Task: estimate the WC result for Cs2CAs2 (space group I4/mmm).
Answer: cell volume per atom 52.3 Å^3/atom

Task: estimate the r2SCAN meta-GGA result for Hg3SnS4 (space group P-43m) (biaxially strained by +2% in the (001) plane, cell otherwise fixed).
Answer: E(ε) − E(0) 7.157 meV atom⁻¹ and mean biaxial stress (tension positive) 1.976 GPa

Q: What does DFT (PBEsol) give for CdSnAsP (space group Ama2) (C2 order with 58% unlike pairs)?
A: The ΔE vs. I212121 order is 2.458 meV atom⁻¹.

Q: What does MS-PBEl give for HfTi5 (space group Amm2) (remark: doubtful: it includes the strain energy of another functional's geometry)?
A: The ΔHf is 0.02 eV atom⁻¹.

Q: What does DFT (PBEsol) give for YFe2O (space group Imma) (ε_[010] = -1.5%, uniaxial)?
A: The unit-cell edge length a is 4.889 Å, the b-axis lattice constant is 6.881 Å, the length of lattice vector c is 6.570 Å, the density ρ is 6.508 g/cm³, the average nearest-neighbor distance is 1.989 Å and the shortest O–neighbor distance in the first coordination shell is 1.727 Å.

Q: What does HSE12s+SOC give for WTa3 (space group Immm) ([100]–[010] shear strain: +1.8%)?
A: The calculated band gap is 0.00 eV.

Task: estimate the WC result for HgMgGe2P4 (space group I-4) (uniaxial strain ∥ [001]: +2.4%, transverse dimensions constant).
Answer: conduction-band effective mass 0.09 m_0

Q: What does WC give for Cu4RbCsAs2 (space group Pmm2)?
A: The cell volume per atom is 23.1 Å^3/atom.

Task: estimate the PBE0 result for Sn2La2O7 (space group Fd-3m) ([001]–[110] shear strain: +1.5%).
Answer: calculated smallest valence-to-conduction band gap at the same k-point 5.193 eV
In experiments on unstrained Sn2La2O7 (pyrochlore, Fd-3m), the band gap is 4.5 eV.

Q: What does HSE06+D3 give for C2H8N2 (space group P2_1/c)?
A: The calculated smallest valence-to-conduction band gap at the same k-point is 5.792 eV.

Task: estimate the r2SCAN meta-GGA result for Fe4CrTa (space group P-3m1) (in the unit cell of TaMoFe4).
Answer: magnetization M 1.83 Bohr magnetons per atom

Q: What does r2SCAN meta-GGA give for ZnCdSSe (space group P6_3mc)?
A: The calculated band gap is 1.67 eV.
When Cd0.5Zn0.5S0.5Se0.5 (wurtzite, P63mc) is measured, the band gap is 2.45 eV (film, 300 K, optical transmission).

Task: estimate the vdW-DF3-opt2 result for Rh3IrCaSr (space group R3m).
Answer: average DOS within approximately ±0.2 eV of the Fermi level 1.054 states/eV per atom

Task: estimate the DFT (PBEsol) result for Ni3Pt5Fe2 (space group C2/m) (ε_[010] = -1%, uniaxial).
Answer: cell volume per atom 13.1 Å^3/atom

Q: What does r²SCAN+SOC give for Mg3Pd4Ga2 (space group P-3m1) (+2.4% biaxial strain in the (0001) plane, other dimensions held) (remark: doubtful)?
A: The average DOS within approximately ±0.2 eV of the Fermi level is 0.351 states/eV per atom and the E(ε) − E(0) is 14.71 meV atom⁻¹.

Task: estimate the B3PW91 result for Hg6S5Se (space group P31m) (remark: doubtful: the run may have ended in a false, metastable or unconverged electronic or spin state).
Answer: calculated smallest valence-to-conduction band gap at the same k-point 0.328 eV

Q: What does EV93 give for CdTiO3 (space group Pnma) (-0.8% uniaxial strain along [001])?
A: The calculated smallest valence-to-conduction band gap at the same k-point is 2.365 eV.
Measurements on unstrained CdTiO3 (Pnma) find a band gap of 2.8 eV (powder, diffuse reflectance).

Task: estimate the vdW-DF-cx result for Bi3S4 (space group C2/m).
Answer: calculated band gap 0.00 eV

Task: estimate the DFT (PBEsol) result for VCo2Si2 (space group I4/mmm) (in the unit cell of Co2ZrSi2).
Answer: average DOS within approximately ±0.2 eV of the Fermi level 0.981 states/eV per atom, spin polarisation near the Fermi level 34.27 %, shear modulus (VRH average) 54.54 GPa, Hill-averaged Young's modulus 140.0 GPa, elastic modulus C11 168.2 GPa and elastic modulus C12 24.52 GPa

Q: What does DFT-LDA give for CdCN2 (space group R-3m) ([11-20]–[0001] shear strain: +3.6%)?
A: The E(ε) − E(0) is 0.227 meV atom⁻¹ and the σ_shear is 0.184 GPa.

Task: estimate the HSE06+D3 result for C3H9ClSn (space group P2_1/m) (remark: doubtful).
Answer: hole effective mass mh* harmonically averaged over directions 3.512 m_0

Q: What does HSE06 hybrid DFT give for In2Al4As3P3 (space group P3m1) (+1.5% biaxial strain in the (0001) plane, other dimensions held)?
A: The calculated smallest valence-to-conduction band gap at the same k-point is 1.752 eV, the hole effective mass mh* harmonically averaged over directions is 0.290 m_0, the E(ε) − E(0) is 5.702 meV atom⁻¹ and the mean biaxial stress (tension positive) is 2.546 GPa.

Task: estimate the r²SCAN+D3(BJ) result for C34H28N4 (space group C2/m) (under 1.5 GPa pressure).
Answer: cell volume per atom 8.8 Å^3/atom
Experiment gives C34H28N4 (C2/m) at ambient pressure a volume of 10.25 Å³/atom (296 K, diffraction).

Task: estimate the HSE06 hybrid DFT result for Fe2GaSi (space group P4/mmm) (remark: doubtful: it includes the strain energy of another functional's geometry).
Answer: ΔHf 0.25 eV atom⁻¹

Task: estimate the HSE06 hybrid DFT result for Cu7Sb (space group Fm-3m).
Answer: average DOS within approximately ±0.2 eV of the Fermi level 0.246 states/eV per atom

Task: estimate the r²SCAN+rVV10 result for NbTiSb (space group Pnma).
Answer: calculated band gap 0.00 eV

Q: What does HSE06+D3 give for SnTeS4 (space group P2/m)?
A: The conduction-band effective mass is 0.45 m_0.

Q: What does DFT (PBEsol) give for LiNO3 (space group R-3c)?
A: The conduction-band effective mass is 3.72 m_0.

Q: What does HSE06 hybrid DFT give for Na2ZnBr4 (space group Cmmm) (+2% biaxial strain in the (001) plane, other dimensions held)?
A: The average nearest-neighbor distance is 2.751 Å, the shortest Br–neighbor distance in the first coordination shell is 2.640 Å and the first-shell Br bond distance (max.) is 3.014 Å.

Task: estimate the SevenNet-0+D3(BJ) (machine-learned potential) result for Pb2ZnO3 (space group P-3m1).
Answer: softest optical mode frequency at q = 0 (negative if unstable) -108.3 cm^-1

Q: What does PBEsol0 give for C11H15AgCl2N2O2 (space group P1)?
A: The calculated band gap is 2.30 eV.

Q: What does r2SCAN meta-GGA give for ordered Zn0.5Hg0.5S (space group P3m1) (under 2 GPa pressure)?
A: The hole effective mass mh* harmonically averaged over directions is 0.311 m_0.